Calculated properties

Formula; Space group; Case; Method; Remark; Volume [Å³ per atom]; lab value
distrontium copper trioxide; Immm; -; DFT-r2SCAN; -; 14.5; volume 14.54 Å³/atom (diffraction)
Al0.633Mn0.367As; F-43m; random alloy; DFT-r2SCAN; -; 23.1; -
BaNi4O8; R-3m; -; r2SCAN+U; -; 13.7; -
MgxZn1−xSe (x = 0.622); F-43m; randomly substituted solid solution; r2SCAN+rVV10; -; 24.6; -
A-site-ordered perovskite Cu3O12Sn4Sr; -; -; DFT-r2SCAN; -; 11.4; -
Bi3FeO7; P21; -; r2SCAN+U; -; 13.9; -
Ba3FeO5; Pnma; -; DFT-r2SCAN; -; 17.5; -
V2.25Mo0.75Si; Pm-3n; random alloy; DFT-r2SCAN; -; 13.2; -
ZnxPb1−xS (x = 0.756); F-43m; randomly substituted solid solution; DFT-r2SCAN; The cell didn't keep the structure that is given, since its atoms moved up to 1.6 Å from their sites and it was strained by 4%, so its values are those of a distorted form; 22.2; -
FeLaP; P4/nmm; -; r2SCAN+rVV10; -; 20.4; -
AsCaClZn; R-3m; -; r2SCAN+rVV10; -; 23.0; -
Sr2Cu3O5; Cmmm; -; DFT-r2SCAN; -; 13.2; -
NbO8Sr6; Fm-3m; -; DFT-r2SCAN; -; 17.2; -
As4CdSn2Zn; I-4; -; r2SCAN+rVV10; -; 26.4; -
C18H18Bi2Br6S4; P-1; -; r2SCAN+rVV10; -; 14.5; volume 14.86 Å³/atom (100 K, diffraction)
Al7GaO12; R-3; -; DFT-r2SCAN; -; 8.6; -